Crystal; Space group; Case; Functional; Remark; Result; experiment
ReAuZn₂; P4/mmm, #123; -; PET-OMat-S (machine-learned potential); without LO-TO splitting; maximum zone-center phonon frequency (no LO-TO splitting) 201 cm^-1; -
In₂AlAs₃; P3m1, #156; uniaxially strained by -1.2% along [112̄0]; PBEsol; -; average transverse strain 0.328 %; -
Sn₂Si₄CGe₅; P1, #1; -; r2SCAN; -; longest center-to-vertex distance in the Sn coordination polyhedron 2.570 Å; -
ZrTiC2; P4/mmm; -; r2SCAN; -; ΔHf -0.95 eV per atom; -
ordered InSb₀.₂₅P₀.₇₅; P4̄3m, #215; ε_biax = +1.6% in the (001) plane; GFN1-xTB (tight binding); -; minimum optical phonon frequency ω_min at the Γ point (imaginary modes negative) 27.05 cm^-1; -
ordered Hf₀.₅Zr₀.₅S₂; -; two-dimensional (2D) nanosheet, +0.8% uniaxial strain along the shortest lattice vector; HSE06@PBE; -; ionization potential 6.88 eV; -
Pb₃HfTi₂O₉; P3̄m1, #164; -; MACE-MPA-0 (machine-learned potential); -; "Hill-averaged shear modulus GH 76.64 GPa; Hill-averaged Young's modulus 191.7 GPa; elastic stiffness coefficient c11 246.1 GPa; elastic stiffness coefficient c12 87.12 GPa; elastic stiffness coefficient c13 69.36 GPa; elastic stiffness coefficient c33 214.8 GPa"; -
BaSrHf₂O₆; Pmm2, #25; -; PBE; -; longest center-to-vertex distance in the Sr coordination polyhedron 2.967 Å; -
Ga₂AlAs₂Sb; Imm2, #44; -; PBEsol; -; "unit cell dimension a 4.122 Å; length of lattice vector b 4.122 Å; unit cell dimension c 17.43 Å; density 4.912 g/cm³; mean nearest-neighbour distance 2.499 Å"; -
barium monosulfide (BaS); P6₃/mmc, #194; initial structure: wurtzite; LDA; -; mean atomic volume 37.3 Å^3/atom; BaS (Fm-3m): volume 32.58 Å³/atom (diffraction)
GeSi₂O₆; C222, #21; uniaxially strained by +3% along [010]; PBEsol; -; mean atomic volume 14.8 Å^3/atom; -
platinum disulphide (PtS₂); P3̄m1, #164; uniaxially strained by +1.6% along [11̄00]; PBE+D3(BJ); -; minimum optical phonon frequency ω_min at the Γ point (imaginary modes negative) 287.8 cm^-1; -
CdZnSeTe; R3m, #160; ε_biax = -1.2% in the (101̄0) plane; Stillinger-Weber (force field); -; "energy difference ΔE with respect to the unstrained lattice 2.406 meV per atom; ⟨σ∥⟩ (tension positive) -1.169 GPa"; -
Co₅Pt₃Pd₂; P2/m, #10; ferromagnetic; PBE; -; net spin moment 1.09 μB per atom; -
TiO2; P3121; -; LDA; -; mean atomic volume 19.1 Å^3/atom; TiO2 (P42/mnm): volume 10.39 Å³/atom (diffraction)
Rb₂VPAs; Immm, #71; pressure: 1.5 GPa; PBEsol; -; mean atomic volume 25.9 Å^3/atom; -